First-principles data

r2SCAN+U predicts that the (100) facet of Mn2MoF7 (space group C2221) has a surface energy of 0.7 J/m2.
DFT-r2SCAN gives Fe2Sn13 (space group P-1) a bulk modulus of 41 GPa.
DFT-r2SCAN predicts that CrS (space group P42/mmc) has a volume of 20 Å³/atom. When CrS (P63/mmc) is measured, the volume is 14.81 Å³/atom (diffraction).
DFT-HSE06 predicts that SrTiF6 (space group P42/mcm) has a calculated band gap of 6.9 eV.
r2SCAN+U gives Li6Mn9Rh7O32 (space group R-3m) a density of 5.14 g/cm³, an energy above competing phases of 27 meV/atom and a states at Fermi level of 0.10 per eV per atom.
r2SCAN+U predicts that CaF2 (space group P-31m) has a calculated least direct gap of 7.56 eV. When CaF2 (Fm-3m) is measured, the smallest direct gap is 12.1 eV (far-UV reflectance).
r2SCANh predicts that Li2SnS3 (space group C2/c) has a net magnetic moment of 0.0 μB/atom.
r2SCAN+rVV10 gives NiTiC12F6 (space group P-3) (remark: the magnetic order is undecided) a largest atomic moment of 1.67 μB, a magnetisation of 0.11 T, a size of the spin polarisation at Fermi level of 86 % and a lead of parallel spins over the best other order of 0.0 meV per magnetic atom.
r2SCAN+U gives SrCuO2 (space group P42/mmc) a formation energy of -1.9 eV/atom.
r2SCAN+rVV10 gives TaNb2Te5 (space group P63/mmc) a density of 8.07 g/cm³, an energy above competing phases of 44 meV/atom, a cohesive energy of 4.77 eV/atom and a states at Fermi level of 0.54 per eV per atom.
DFT-PBEsol gives Ti2VRu6Ge3 (space group I4/mmm) a calculated band gap of 0.0 eV.
r2SCAN+rVV10 predicts that Zr(HPO4)F2 (space group P-1) has a calculated band gap of 5.3 eV.
r2SCAN+U+rVV10 gives NiSbO(PO4) (space group P-1) a density of 5.13 g/cm³ and an energy above competing phases of -26 meV/atom.
DFT-r2SCAN predicts that ZnHfMoO6 (space group P21/c) has a net magnetic moment of 0.0 μB/atom.
DFT-r2SCAN predicts that RuOs3O8 (space group Immm) has a shear modulus of 106 GPa and a Young's modulus of 281 GPa.
r2SCAN+rVV10 gives AuTaO4 (space group P21/c) a calculated band gap of 0.6 eV.
r2SCAN+rVV10 gives TeSe2 (space group Ama2) a formation energy of 0.0 eV/atom.
r2SCAN+U gives VAsO4 (space group I41md) a net magnetic moment of 0.0 μB/atom.
DFT-r2SCAN gives SrLa5Ni2N6 (space group P4/mmm) a volume of 18 Å³/atom.
r2SCAN+U gives Cu3MnScHfO6 (space group P6322) a largest altermagnetic splitting of 0.05 eV, a mean altermagnetic splitting of 0.007 eV and a lead of the best altermagnetic order over the best other of 0.1 meV per magnetic atom.
r2SCAN+U predicts that the (10-1) facet of CuNi2O3 (space group C2/m) has an ionization energy of 5.1 eV.
DFT-r2SCAN predicts that the (10-1) facet of LiLa3HfTiO9 (space group Pc) has a surface energy of 1.2 J/m2.
r2SCAN+U gives Zn3VO5 (space group C2/m) a largest atomic moment of 1.50 μB, a magnetisation of 0.00 T and a lead of parallel spins over the best other order of -51.3 meV per magnetic atom.
r2SCAN+rVV10 predicts that Cu3AlAs2 (space group Aem2) has a net magnetic moment of 0.0 μB/atom.
r2SCAN+U gives Be2V(PO4)2 (space group P21/c) a bulk modulus of 109 GPa.
DFT-r2SCAN predicts that Mn2NiGa (space group P4/nmm) has a largest atomic moment of 3.61 μB, a magnetisation of 0.23 T and a size of the spin polarisation at Fermi level of 76 %.
DFT-r2SCAN predicts that Sr4S3 (space group R-3m) has a formation energy of -2.0 eV/atom.
HSE06, on r2SCAN's cells predicts that corundum-type Ti2O3 has a HSE06 gap's slope with the logarithm of the volume of 1.73 eV and a HSE06 gap's slope with pressure of -7.5 meV per GPa.
DFT-r2SCAN gives Ti4Cr2AlC5 (space group P63/mmc) a formation energy of -0.7 eV/atom.
r2SCAN+rVV10 predicts that Sc3MgPtP5 (space group R3m) has a volume of 18 Å³/atom.
DFT-r2SCAN predicts that Ba2RuO6 (space group Cm) has a volume of 15 Å³/atom.
r2SCAN+rVV10 gives NdAlBi2 (space group C2221) a formation energy of -0.6 eV/atom.